Calculated properties

Within DFT (PBEsol), intermetallic Co₅PdAl₆ [Cmmm] (+0.5% axial strain in the [010] direction) is found to have a lattice constant a of 4.048 Å, a cell parameter along the b axis of 12.19 Å, a c-axis length of 5.732 Å, a density of 6.613 g/cc, a mean NN distance of 2.445 Å and a shortest Al–neighbor distance in the first coordination shell of 2.430 Å. Within r2SCAN meta-GGA, V2OF5 [C2] (-2.4% biaxial strain in the (001) plane) is found to have a lattice constant a of 8.500 Å, a cell parameter along the b axis of 5.028 Å, a c-axis length of 5.323 Å, a density of 3.703 g/cc, a mean NN distance of 1.865 Å and a shortest F–neighbor distance in the first coordination shell of 1.925 Å. Within r2SCAN meta-GGA, Sn₇S₂Se₂Te₃ [R3̄m] (biaxially strained by +2.4% in the (0001) plane) is found to have a lattice constant a of 4.432 Å, a c-axis length of 71.81 Å, a density of 5.857 g/cc, a mean NN distance of 3.044 Å, a shortest S–neighbor distance in the first coordination shell of 2.967 Å and a maximum distance from S to its first-shell neighbors of 2.977 Å. In experiments on unstrained Y6WO12 (Fm-3m), the density is 6000 kg/m³. In experiments on unstrained Y6WO12 (R-3), a = 9.751, c = 9.332 Å (diffraction). Within HSE06 hybrid DFT, Y6WO12 [R-3] (+1% uniaxial strain along [0001]) is found to have a lattice constant a of 9.717 Å, a c-axis length of 9.400 Å, a density of 5.893 g/cc, a mean NN distance of 2.088 Å, a shortest Y–neighbor distance in the first coordination shell of 2.179 Å and a maximum distance from Y to its first-shell neighbors of 2.687 Å. Ti5In4Ga [P4/mmm] (+1.5% uniaxial strain along [110]) was studied in r2SCAN meta-GGA, where its lattice constant a equals 2.960 Å, its c-axis length equals 20.96 Å, its density equals 6.948 g/cc, its mean NN distance equals 2.899 Å, its shortest Ti–neighbor distance in the first coordination shell equals 2.757 Å and its maximum distance from Ti to its first-shell neighbors equals 3.052 Å. UPdSb (uranium palladium antimonide) [P6₃/mmc] was studied in DFT (PBEsol) (remark: doubtful: this method may have relaxed the cell to another structure than the given one), where its lattice constant a equals 4.938 Å, its c-axis length equals 5.651 Å, its density equals 12.97 g/cc and its mean NN distance equals 2.825 Å. Within r2SCAN meta-GGA, SiGe₃ [P3m1] (biaxially strained by +1.5% in the (0001) plane) is found to have a lattice constant a of 4.016 Å, a c-axis length of 12.95 Å, a density of 4.515 g/cc, a mean NN distance of 2.435 Å, a shortest Si–neighbor distance in the first coordination shell of 2.403 Å and a maximum distance from Si to its first-shell neighbors of 2.429 Å. Within r2SCAN meta-GGA, intermetallic Ti₈CdCu₃ [C2/m] (-1.2% axial strain in the [001] direction) is found to have a lattice constant a of 8.412 Å, a cell parameter along the b axis of 8.402 Å, a c-axis length of 5.810 Å, a density of 5.940 g/cc, a mean NN distance of 2.720 Å and a shortest Ti–neighbor distance in the first coordination shell of 2.679 Å. Within r2SCAN meta-GGA, Ag9Cu [C2/m] is found to have a lattice constant a of 20.28 Å, a cell parameter along the b axis of 2.865 Å, a c-axis length of 5.831 Å, a density of 10.24 g/cc, a mean NN distance of 2.815 Å and a β (conventional cell) of 98.30 degrees. Within r2SCAN meta-GGA, intermetallic TaPt₂Pd [Pmmn] is found to have a lattice constant a of 4.577 Å, a cell parameter along the b axis of 5.560 Å, a c-axis length of 4.869 Å, a density of 18.16 g/cc, a mean NN distance of 2.768 Å and a shortest Ta–neighbor distance in the first coordination shell of 2.765 Å. Within DFT (PBEsol), YFeCd5 [P4/mmm] (-1.6% biaxial strain in the (110) plane) (remark: not the ground state) is found to have a lattice constant a of 4.634 Å, a c-axis length of 6.895 Å, a density of 7.933 g/cc, a mean NN distance of 2.817 Å, a shortest Cd–neighbor distance in the first coordination shell of 2.708 Å and a maximum distance from Cd to its first-shell neighbors of 3.332 Å. TlInSe (thallium indium selenide) [C2/m] (biaxially strained by +1.5% in the (001) plane) was studied in r2SCAN meta-GGA, where its lattice constant a equals 13.38 Å, its cell parameter along the b axis equals 4.304 Å, its c-axis length equals 7.691 Å, its density equals 7.171 g/cc, its mean NN distance equals 2.894 Å and its shortest Tl–neighbor distance in the first coordination shell equals 3.037 Å. Within r2SCAN meta-GGA, intermetallic Nb₁₁W [Immm] (-0.75% axial strain in the [010] direction) is found to have a lattice constant a of 4.669 Å, a cell parameter along the b axis of 9.233 Å, a c-axis length of 9.908 Å, a density of 9.376 g/cc, a mean NN distance of 2.814 Å and a shortest W–neighbor distance in the first coordination shell of 2.793 Å. Within rev-vdW-DF2, VTe2 [R3m] (at 1 GPa) is found to have a lattice constant a of 3.579 Å, a c-axis length of 19.71 Å, a density of 6.976 g/cc, a mean NN distance of 2.691 Å, a shortest Te–neighbor distance in the first coordination shell of 2.688 Å and a maximum distance from Te to its first-shell neighbors of 2.698 Å. In experiments on C9H9ClO3 (P21), a = 6.377, b = 6.972, c = 10.514 Å (122 K, on the paper's own axes). C₉H₉ClO₃ [P2₁] (under 1 GPa pressure) was studied in r²SCAN+D3(BJ), where its lattice constant a equals 6.001 Å, its cell parameter along the b axis equals 6.725 Å, its density equals 1.638 g/cc, its mean NN distance equals 1.160 Å, its shortest H–neighbor distance in the first coordination shell equals 1.013 Å and its maximum distance from H to its first-shell neighbors equals 1.091 Å. intermetallic CuNi₄Al₅ [P3m1] (under 2 GPa pressure) was studied in r2SCAN meta-GGA, where its lattice constant a equals 2.703 Å, its c-axis length equals 19.76 Å, its density equals 5.753 g/cc, its mean NN distance equals 2.431 Å and its avg. NN distance at the Cu site (12 neighbors) equals 2.613 Å.